[r²SCAN+rVV10] cubic BaSnO₃ (space group Pm-3m), substitutional Ge on the Sn site, substituted fraction x = 1/8: calculated largest spacing between adjacent energy levels near the Fermi level = 1.427 eV, calculated E_LUMO − E_HOMO = 1.427 eV [measured: undoped BaSnO3 (cubic perovskite, Pm-3m): band gap 3.0 eV (indirect, approximate)]
[DFT-r2SCAN] hexagonal GaP, substitutional Zn on the Ga site, substituted fraction x = 1/18: calculated largest spacing between adjacent energy levels near the Fermi level = 1.718 eV, calculated E_LUMO − E_HOMO = 0.000 eV [measured: GaP (wurtzite, P63mc): band gap 2.13 eV (nanostructure, 4 K)]